[optB86b-vdW] Ti2AlN MAX phase: longitudinal speed of sound = 8.61 km/s, transverse speed of sound = 5.28 km/s, Debye temperature = 736 K; vs experiment: longitudinal speed of sound = 8.553 km/s (polycrystal, resonant ultrasound spectroscopy), transverse speed of sound = 5.328 km/s (polycrystal, resonant ultrasound spectroscopy), Debye temperature = 600 K (211 MAX phase, diffraction)
[SCAN] fcc Ag: longitudinal speed of sound = 3.79 km/s, transverse speed of sound = 1.72 km/s, Debye temperature = 221 K; vs experiment: longitudinal speed of sound = 3.6 km/s (approximate), transverse speed of sound = 1.59 km/s (293 K, isotropic solid), Debye temperature = 225 K (bulk)
[RPBE] cubic CaFe4Sb12 [Im-3, cubic]: longitudinal speed of sound = 4.39 km/s, transverse speed of sound = 2.55 km/s, Debye temperature = 292 K
[vdW-DF3-opt2] rutile NiF2 [P42/mnm]: longitudinal speed of sound = 5.91 km/s, transverse speed of sound = 2.75 km/s, Debye temperature = 400 K; vs experiment: longitudinal speed of sound = 6.147 km/s (rutile, 300 K, isotropic Hill average from single-crystal elastic constants, ultrasonic pulse), transverse speed of sound = 3.088 km/s (rutile, 300 K, isotropic Hill average from single-crystal elastic constants, ultrasonic pulse), Debye temperature = 461.9 K (rutile, 300 K, from elastic constants, from Hill average sound velocities at room temperature, ultrasonic pulse)
[revPBE+D3] Na3Si17 [Fd-3m]: longitudinal speed of sound = 7.88 km/s, transverse speed of sound = 4.43 km/s, Debye temperature = 547 K; vs experiment: Debye temperature = 575 K (type-II clathrate, calorimetric, heat capacity)
[r2SCAN+D4] hexagonal EuAuSb [P63/mmc, hexagonal]: longitudinal speed of sound = 3.18 km/s, transverse speed of sound = 1.77 km/s, Debye temperature = 195 K
[LAK] rhombohedral KAl3(SO4)2(OH)6 [R-3m, rhombohedral]: longitudinal speed of sound = 7.19 km/s, transverse speed of sound = 4.44 km/s, Debye temperature = 679 K
[revPBE+D3] alpha-Ge: longitudinal speed of sound = 4.97 km/s, transverse speed of sound = 3.05 km/s, Debye temperature = 351 K; vs experiment: longitudinal speed of sound = 5.41 km/s, transverse speed of sound = 3.2 km/s (cubic), Debye temperature = 370 K (diamond)
[r2SCAN+D4] CrB-type NbB: longitudinal speed of sound = 8.61 km/s, transverse speed of sound = 5.31 km/s, Debye temperature = 776 K; vs experiment: Debye temperature = 566 K (calorimetric, traces of Nb3B2, low-temperature specific heat)
[revPBE+D3] cubic CeB6 [Pm-3m, cubic]: longitudinal speed of sound = 8.23 km/s, transverse speed of sound = 4.97 km/s, Debye temperature = 738 K; vs experiment: Debye temperature = 520 K (diffraction, x-ray)
[r2SCAN+D4] Cr2AlC MAX phase [P63/mmc]: longitudinal speed of sound = 8.16 km/s, transverse speed of sound = 5.08 km/s, Debye temperature = 746 K; vs experiment: longitudinal speed of sound = 7550 m/s (211 MAX phase), transverse speed of sound = 4.45 km/s (polycrystal, ultrasonic speeds of sound), Debye temperature = 673 K (211 MAX phase, calorimetric)
[BLYP] AlB2-type TaB2 [P6/mmm, hexagonal]: longitudinal speed of sound = 6.44 km/s, transverse speed of sound = 3.67 km/s, Debye temperature = 570 K; vs experiment: Debye temperature = 545 K
[optB86b-vdW] half-Heusler LuPtBi [F-43m]: longitudinal speed of sound = 3.43 km/s, transverse speed of sound = 1.78 km/s, Debye temperature = 205 K; vs experiment: Debye temperature = 190 K (cubic half-Heusler, calorimetric, specific heat)
[BLYP] rock-salt VN [Fm-3m, cubic]: longitudinal speed of sound = 8.61 km/s, transverse speed of sound = 4.79 km/s, Debye temperature = 759 K; vs experiment: Debye temperature = 527 K (NaCl type, 298 K, diffraction, X-ray Debye-Waller factors)
[r2SCAN+D4] hexagonal YCo3B2 [P6/mmm, hexagonal]: longitudinal speed of sound = 7.33 km/s, transverse speed of sound = 4.37 km/s, Debye temperature = 653 K; vs experiment: Debye temperature = 573 K (calorimetric, specific heat)
[revPBE] orthorhombic SmCrO3: longitudinal speed of sound = 6.35 km/s, transverse speed of sound = 3.49 km/s, Debye temperature = 509 K